First-principles data

Crystal & Symmetry & System & Theory & Remark & Computed minimum direct band gap [eV] & expt. \\
\hline
IrCo₃GeSi₃ & #146 & +3% uniaxial strain along [11-20] & r2SCANh & doubtful: the step to a band edge, which was taken from another method's bands, may not hold here & 0.368 & - \\
CdZn₃Te₄ & #215 & - & PBE & - & 1.110 & - \\
GeSnS₂Se₂ & - & sheet, +2.4% uniaxial strain along a shortest lattice vector & HSEsol & - & 1.359 & - \\
AlSb & - & -1% uniaxial strain along [111] & WC & - & 1.162 & unstrained AlSb (zincblende, F-43m): smallest direct gap = 2.3 eV (0 K, at zone centre) \\
2H-SiC & P63mc & -0.75% biaxial strain in the (10-10) plane & HSE06@PBE & - & 5.037 & unstrained SiC (3C, F-43m): smallest direct gap = 6.0 eV (298 K) \\
Bi₂STe₂ & #160 & at 1.5 GPa & HSE06@PBE & - & 0.858 & Bi2STe2 (R-3m) at ambient pressure: band gap = 0.22 eV (polycrystal, from the Seebeck coefficient against temperature) \\
AlGa₂N₃ & #164 & - & GW (G₀W₀@PBE) & - & 3.472 & AlGa2N3 (alloy, P63mc): band gap = 4.09 eV (film, photoluminescence peak) \\
Hg₂SO₄ & #13 & -2% biaxial strain in the (001) plane & PBE0@PBE & - & 4.771 & - \\
Al₆MoO₁₂ & #148 & - & SCAN & - & 2.843 & - \\
beta-Sn3N4 & P63/m & - & r2SCAN & - & 0.558 & Sn3N4 (γ, spinel, Fd-3m): band gap = 1.55 eV \\
InAl₄Sb₅ & #160 & - & PBEsol & - & 0.827 & - \\
Cs2CdS2O6 & R-3m & at 3 GPa & HSE06@PBE & - & 5.364 & - \\
ilmenite-type LiNbO3 & R-3 & at 8 GPa & HSE06@PBE & - & 5.840 & LiNbO3 (R3c) at ambient pressure: smallest direct gap = 4.0 eV (single crystal, 298 K, direct transition) \\
PbCaSb₄O₁₂ & #162 & -1% uniaxial strain along [1-100] & LDA & - & 2.709 & - \\
PbSiI6 & C2 & - & B3PW91 & - & 1.931 & - \\
WMoSe₄ & - & sheet, +1.6% uniaxial strain along a shortest lattice vector & GLLB-SC & - & 2.073 & - \\
LaScO₃ & #156 & - & B3LYP & - & 5.743 & LaScO3 (Pnma): band gap = 6.0 eV (onset of optical conductivity) \\
2H-WSe₂ & - & -1% biaxial strain in the (0001) plane & r2SCAN0 & - & 3.112 & WSe2 (P63/mmc): smallest direct gap = 1.69 eV (as the energy of the A exciton, extrapolated to 0 K, by reflectance contrast spectroscopy, on a flake 20 nm thick) \\
Hf₂ZrTiO₈ & #3 & +1.6% uniaxial strain along [001], other dimensions held & PBEsol & - & 3.002 & - \\
CaAl₂HfO₆ & #44 & at 12 GPa & HSE06@PBE & - & 6.073 & - \\
t-Te & - & +2% biaxial strain in the (0001) plane & WC & - & 0.330 & unstrained Te (P3121): band gap = 0.33 eV (298 K) \\
ZnSO₄ & #82 & - & HSE06@PBE & - & 7.137 & - \\
BAlN₂ & #187 & - & r2SCAN0 & - & 5.318 & - \\
SbNbO₄ & #65 & - & revPBE & - & 0.488 & SbNbO4 (Pna21): band gap = 3.1 eV (powder, diffuse reflectance) \\
CaBe2As2 & P-3m1 & - & HSE06@PBE & - & 2.248 & - \\
CdZnO₂ & #26 & +3% uniaxial strain along [001] & B3LYP & - & 1.859 & - \\
Se & #152 & +1.2% shear strain between [0001] and [11-20] & LDA & - & 0.390 & unstrained Se (P3221): smallest direct gap = 1.95 eV (at an unstated temperature) \\
hexagonal WO₃ & #191 & -0.8% uniaxial strain along [0001] & HSE06@PBE & - & 2.951 & unstrained WO3 (P21/c): smallest direct gap = 3.5 eV (direct optical gap, photoelectrochemical) \\
SnSiC₂ & #186 & - & GW (G₀W₀@PBE) & - & 2.987 & - \\
Li₂HfO₃ & #12 & +3% biaxial strain in the (001) plane, other dimensions held & HSE06@PBE & - & 6.472 & - \\
Mg₅ZnS₆ & #12 & - & HSE06@PBE & - & 3.301 & - \\
CdZnW2O8 & P2 & - & PBE0@PBE & - & 5.459 & - \\